Simulation summary

[MACE-MPA-0 (machine-learned potential)] Pb3CuZr5 (P6_3/mcm, hexagonal), at a pressure of 1 GPa: volume = 22.1 Å³ per atom
[AM05] WMoS4, sheet, +2% uniaxial strain along a shortest lattice vector, other dimensions held: electron affinity = 4.08 eV
[HSEsol] KBa4Bi3O (I4/mcm): theoretical band gap = 1.23 eV
[PBE] lithium thiogallate (P3m1, trigonal): bulk modulus = 38 GPa
[PBEsol+D3(BJ)] selenium (P3_121, trigonal), under biaxial strain of -3% in the (0001) plane (remark: without LO-TO splitting): top optical phonon = 194 cm⁻¹ [expt.: unstrained Se (trigonal, P3121): highest zone-centre phonon 237 cm⁻¹ (A1 Raman)]
[rigid-ion Morse (force field)] orthorhombic perovskite barium titanate, under biaxial strain of -2% in the (001) plane (remark: doubtful): energy relative to the unstrained cell = 11.62 meV/atom, mean in-plane stress, positive in tension = -7.470 GPa
[PBE+D3(BJ)] HgPbS2 (R3m, rhombohedral) (remark: doubtful): mean electronic relative permittivity = 17.70, long-wavelength refractive index (mean over directions) = 4.207
[HSE06] HfY2GeO7 (Cm, monoclinic): theoretical smallest direct gap = 6.121 eV
[WC] diamond cubic silicon: Poisson's ratio (Hill average) = 0.231, Vickers hardness (empirical estimate) = 9.290 GPa, longitudinal speed of sound in a polycrystal = 8.710 km/s, transverse speed of sound in a polycrystal = 5.149 km/s, elastic Debye temperature = 624.6 K [expt.: Poisson's ratio 0.28 (cubic), Vickers hardness 12 GPa, longitudinal speed of sound 8430 m/s, transverse speed of sound 5.34 km/s, Debye temperature 650 K (diamond)]
[PBEsol] Sr2HfMnO6 (P4/mmm), -3% uniaxial strain along [001] (remark: not the ground state): largest spin moment on one atom = 2.766 μB
[r2SCAN] BiWI (P-6m2, hexagonal): density of states within about 0.2 eV of the Fermi level = 0.927 states/eV per atom
[PBE] Bi2Mn2Cs (I4/mmm, tetragonal) (remark: not the ground state): density of states within about 0.2 eV of the Fermi level = 0.774 states/eV per atom, spin polarisation near the Fermi level = -11.87 %, largest spin moment on one atom = 4.048 μB
[HSE03] MoTiS4 (Pm, monoclinic): theoretical band gap = 0.00 eV
[PBEsol] Zn3FeC4 (Immm, orthorhombic), at a pressure of 8 GPa: theoretical band gap = 0.00 eV
[PBE] CdHgSeTe (R3m, rhombohedral): energy of formation = -0.19 eV per atom
[PBEsol] indium monosulfide, two-dimensional crystal: ionization potential = 6.42 eV
[PBE0] SrCaAsBr (Pmm2), on the lattice of SrCaAsI: theoretical smallest direct gap = 2.131 eV
[vdW-DF-C09] 1T-PtSe2 (P-3m1), +1.2% biaxial strain in the (0001) plane: density of states within about 0.2 eV of the Fermi level = 0.253 states/eV per atom, energy relative to the unstrained cell = 2.961 meV/atom, mean in-plane stress, positive in tension = 1.907 GPa
[MACE-MPA-0 (machine-learned potential)] SnAuLu (P6_3mc, hexagonal), at a pressure of 4.5 GPa: volume = 21.7 Å³ per atom [expt.: SnAuLu (F-43m) at ambient pressure: volume 23.58 Å³/atom (diffraction)]
[r2SCAN] ordered W0.25Mo0.75N (C2/m, monoclinic), +2.25% shear deformation between [100] and [010]: mean distance to the nearest neighbour = 2.148 Å, shortest distance from Mo to its first shell of neighbours = 2.146 Å, longest distance from Mo to its first shell of neighbours = 2.220 Å
[PBE+D3(BJ)] CuPt-ordered In0.5Ga0.5Sb, -1% uniaxial strain parallel to [0001]: volume = 32.0 Å³ per atom
[PBE] NiFe4 (I4/mmm, tetragonal): volume = 11.5 Å³ per atom
[SevenNet-0 (machine-learned potential)] Li2F (P-3m1, trigonal): elastic constant C44 = 4.81 GPa, Poisson's ratio (Hill average) = 0.376
[PBEsol] Li2SiWO6 (P4/m, tetragonal): shear modulus (Hill average) = 137.5 GPa, Young's modulus (Hill average) = 331.6 GPa, elastic constant C11 = 332.3 GPa, elastic constant C12 = 109.6 GPa, elastic constant C13 = 83.64 GPa